K2CuSi4O10 (P21/m): calculated and measured properties

Volume: calculated: r²SCAN+U 14.14 Å³/atom; r2SCAN 14.13 Å³/atom | measured: 14.14 Å³/atom (diffraction)
Density: calculated: r2SCAN 2.86 g/cm³; r²SCAN+U 2.86 g/cm³ | measured: 2.86 g/cm³ (single crystal, measured density)